| Formula | Symmetry | Case | Method | Electron affinity [eV] | experiment |
|---|---|---|---|---|---|
| gamma-indium monoselenide | R3m | 2D sheet, 3 monolayers | HSE06@PBE | 4.50 | InSe (layered, R3m): electron affinity 4.45 eV (few layers) |